DFT results

| crystal | symmetry | system | method | remark | result | measured |
|---|---|---|---|---|---|---|
| Ti₄Rh₅Ni | P4/mmm, no. 123 | - | DFT-PBE | - | theoretical band gap 0.00 eV | - |
| TaSe₂ | - | two-dimensional crystal, at the lattice parameters of TaS₂ | DFT-PBE | - | lowest optical phonon at the zone centre (negative if imaginary) 133.8 cm⁻¹ | - |
| Cu | Fm3̄m, no. 225 | - | vdW-DF2 | - | theoretical band gap 0.00 eV | band gap 0 eV (a metal, no gap) |
| KPd₂O₃ | R3̄m, no. 166 | +1% biaxial strain parallel to (0001), zero out-of-plane strain | PET-OMat-S (machine-learned potential) | - | energy relative to the unstrained cell 1.827 meV/atom; mean in-plane stress, positive in tension 1.658 GPa | - |
| In₂GaAlO₆ | Cm, no. 8 | +2.4% [100] uniaxial strain | HSE06@PBE | - | theoretical smallest direct gap 2.992 eV | - |
| Ba₂SrSi₆N₂O₁₂ | P3, no. 143 | - | HSE06@PBE | - | theoretical smallest direct gap 6.581 eV | - |
| NiBiSbTe₄ | - | two-dimensional crystal | DFT-PBEsol | - | magnetic moment 0.00 μB per atom | - |
| TiSi | Cmmm, no. 65 | ε_biax = -1.6% in the (010) plane | DFT-PBEsol | - | lowest optical phonon at the zone centre (negative if imaginary) 134.9 cm⁻¹ | - |
| Sn₄S₃Se₅ | Cm, no. 8 | - | SevenNet-l3i5+D3(BJ) (machine-learned potential) | without LO-TO splitting | highest zone-center phonon 286 cm⁻¹ | - |
| WMo₂ | P3̄m1, no. 164 | - | PET-OMat-S (machine-learned potential) | without LO-TO splitting | highest zone-center phonon 233 cm⁻¹ | - |
| In4Te2SeS | Fmm2 | +1% biaxial strain in the (010) plane | PET-OMat-S (machine-learned potential) | - | volume 31.6 Å³ per atom | - |
| Ga2AlPAs2 | I-4m2 | -3.6% biaxial strain in the (100) plane | DFT-PBEsol | doubtful | static dielectric constant 12.9 | - |
| Hf3NbO8 | P-4m2 | +1.6% biaxial strain in the (110) plane | DFT-r2SCAN | - | volume 11.1 Å³ per atom | - |
| MAX-phase Nb₂CGa | - | - | SCAN | - | density of states within about 0.2 eV of the Fermi level 0.419 states/eV per atom | - |
| InSbSe₂Te | R3m, no. 160 | ε_biax = +1% in the (0001) plane | MACE-MPA-0+D3(BJ) (machine-learned potential) | - | lowest optical phonon at the zone centre (negative if imaginary) 42.23 cm⁻¹ | - |
| MoAsF | R3m | +1.5% uniaxial strain along [1-100] | PBE+D3(BJ) | doubtful | hole mass (harmonic mean over directions) 1.685 m_e | - |
| rock-salt PbSe | - | +1.6% [110] uniaxial strain | DFT (LDA) | - | energy relative to the unstrained cell 0.949 meV/atom; uniaxial stress, positive in tension 0.855 GPa | - |
| Pt₄Ni₄Ge₃Ti₅ | Pm, no. 6 | - | RPBE | - | density of states within about 0.4 eV of the Fermi level 0.643 states/eV per atom | - |
| CoFe | Cmmm, no. 65 | - | MACE-MPA-0 (machine-learned potential) | - | volume 11.6 Å³ per atom | CoFe (Pm-3m): volume 11.66 Å³/atom (diffraction) |
| SnSiO4 | P21212 | - | DFT-PBEsol | - | shear modulus (Hill average) 118.4 GPa; Young's modulus (Hill average) 304.8 GPa; Poisson's ratio (Hill average) 0.287; longitudinal speed of sound in a polycrystal 8.134 km/s; transverse speed of sound in a polycrystal 4.447 km/s | - |
| cubic CdF₂ | - | at p = 8 GPa | GW (G0W0 from PBE) | - | theoretical smallest direct gap 6.381 eV | CdF2 (Fm-3m) at ambient pressure: smallest direct gap 8.4 eV |
| MgAgP | Pnma, no. 62 | ε_biax = +3% in the (001) plane | revPBE+D3 | - | lowest optical phonon at the zone centre (negative if imaginary) 23.88 cm⁻¹ | - |
| VTiSi₂ | Cmmm, no. 65 | - | DFT-r2SCAN | - | density of states within about 0.2 eV of the Fermi level 0.581 states/eV per atom; mean Fermi velocity 3.640 10⁵ m/s | - |
| Ti2CN | P3m1 | - | DFT-PBE | - | density of states within about 0.4 eV of the Fermi level 0.311 states/eV per atom; energy relative to the P-3m1 order -10.98 meV/atom | - |
| W₂TeO₉ | Cmmm, no. 65 | -1.2% [100] uniaxial strain | DFT-PBE | - | volume 15.0 Å³ per atom | - |
| MgLa₂VO₆ | R3̄, no. 148 | - | PBE+U | - | volume 12.3 Å³ per atom | - |
| YAl3O6 | R-3 | - | r2SCAN+rVV10 | doubtful: it includes the strain energy of another functional's geometry | formation energy -3.52 eV per atom | - |
| Si₃Ge₅ | Pm, no. 6 | ε_biax = -1% in the (010) plane | Tersoff (force field) | - | volume 21.3 Å³ per atom | - |
| Mo₃ReS₅Se₃ | Cm, no. 8 | ε_biax = +2.4% in the (100) plane | GFN1-xTB (tight binding) | - | density of states within about 0.4 eV of the Fermi level 0.254 states/eV per atom | - |
| YAlO₃ | I4/mcm, no. 140 | - | HSE06@PBE | - | theoretical smallest direct gap 5.566 eV | - |
| TiVO₄ | P2₁/c, no. 14 | - | PBE+U | - | formation energy -2.94 eV per atom | - |
| CaCu₂O₂ | I4₁/amd, no. 141 | ε_biax = +2% in the (001) plane | DFT-PBE | doubtful | strain normal to the (001) plane -1.357 % | - |